{"compound": "marcasite-type FeSe2", "space_group": "No. 58", "system": "under biaxial strain of +2% in the (010) plane", "method": "DFT-PBEsol", "mean atomic volume [Å3/atom]": 16, "experiment": "unstrained FeSe2 (Pnnm): volume = 16.51 Å³/atom (148 K, diffraction)"}
{"compound": "Cd1 Hg4 Mg1 Te6", "space_group": "No. 156", "system": "under biaxial strain of +1.5% in the (0001) plane", "method": "DFT-PBEsol", "minimum optical phonon frequency ω_min at the Γ point (imaginary modes negative) [cm⁻¹]": 14.92}
{"compound": "Ir1 Ti1", "space_group": "No. 62", "method": "DFT-HSE06", "mean atomic volume [Å3/atom]": 15, "experiment": "Ir1 Ti1 (P4/mmm): volume = 14.74 Å³/atom (diffraction)"}
{"compound": "In3 Te4", "space_group": "No. 166", "system": "+0.75% strain applied along the [1-100] axis", "method": "r²SCAN+D3(BJ)", "minimum optical phonon frequency ω_min at the Γ point (imaginary modes negative) [cm⁻¹]": 15.04}
{"compound": "MoS3", "space_group": "Imma", "system": "-1% biaxial strain in the (001) plane", "method": "GFN1-xTB (tight binding)", "mean atomic volume [Å3/atom]": 19}
{"compound": "Ag1 Au3 Cu2", "space_group": "No. 12", "method": "PET-MAD-S 1.6 (machine-learned potential)", "mean atomic volume [Å3/atom]": 16}
{"compound": "Ba2 K1 O6 Re1", "space_group": "No. 225", "method": "DFT-PBEsol", "mean atomic volume [Å3/atom]": 16}
{"compound": "GePb5C2", "space_group": "R3m", "method": "PET-MAD-S 1.6 (machine-learned potential)", "minimum optical phonon frequency ω_min at the Γ point (imaginary modes negative) [cm⁻¹]": 12.31}
{"compound": "Cu2 La1 O4 Sc1", "space_group": "No. 164", "method": "DFT-PBEsol", "remark": "doubtful", "directionally averaged hole effective mass (harmonic mean) [mₑ]": 1.481}
{"compound": "Ba1 La1 O6 Zr2", "space_group": "No. 123", "method": "MACE-MPA-0 (machine-learned potential)", "minimum optical phonon frequency ω_min at the Γ point (imaginary modes negative) [cm⁻¹]": -113.8}
{"compound": "Mg1 Sc1 Zn2", "space_group": "No. 225", "method": "r²SCAN-L", "calculated band gap [eV]": 0.0}
{"compound": "Al2 Cu2 Pt1", "space_group": "No. 156", "method": "DFT-PBEsol", "mean atomic volume [Å3/atom]": 15}
{"compound": "Al1 Nb1 Rh1 Ru1", "space_group": "No. 99", "method": "HISS+SOC", "near-Fermi-level density of states (DOS, window half-width ≈ 0.2 eV) [states/eV per atom]": 0.427, "average Fermi velocity [10⁵ m/s]": 5.224}
{"compound": "Mg3Zn2S3Se2", "space_group": "R3m", "system": "at 1 GPa", "method": "DFT-r2SCAN", "static dielectric constant κ": 7}
{"compound": "IrSnTe", "space_group": "P21/c", "method": "BLYP", "remark": "doubtful: it includes the strain energy of another functional's geometry", "enthalpy of formation [eV/atom]": -0.1}
{"compound": "B2 N1 P1", "space_group": "No. 115", "method": "DFT-r2SCAN", "enthalpy of formation [eV/atom]": -0.4}
{"compound": "Au2 S2 Se2 Si1 Zn1", "space_group": "No. 5", "method": "DD-RSH-CAM", "calculated lowest direct bandgap [eV]": 1.890}
{"compound": "full-Heusler VRu2Si", "system": "pressurized to 7.5 GPa", "method": "r²SCAN+SOC", "remark": "not the ground state", "net magnetization [μ_B/atom]": 0.2}
{"compound": "P2 Se3", "space_group": "No. 164", "method": "MACE-MPA-0+D3(BJ) (machine-learned potential)", "incompressibility [GPa]": 46}
{"compound": "Al1 Ni1 P1", "space_group": "No. 187", "method": "DFT-HSE06", "enthalpy of formation [eV/atom]": -0.3}
{"compound": "YAg3Ge", "space_group": "P4mm", "method": "AM05", "mean atomic volume [Å3/atom]": 20}
{"compound": "As2 Na1 O7 Sc1", "space_group": "No. 5", "method": "SevenNet-l3i5 (machine-learned potential)", "enthalpy of formation [eV/atom]": -1.9}
{"compound": "Sn3S5Se", "space_group": "Cm", "method": "PET-MAD-S 1.6+D3(BJ) (machine-learned potential)", "enthalpy of formation [eV/atom]": -0.6}
{"compound": "SnPt2Se6", "space_group": "P-3m1", "system": "at 8 GPa", "method": "rVV10", "minimum optical phonon frequency ω_min at the Γ point (imaginary modes negative) [cm⁻¹]": 43.85}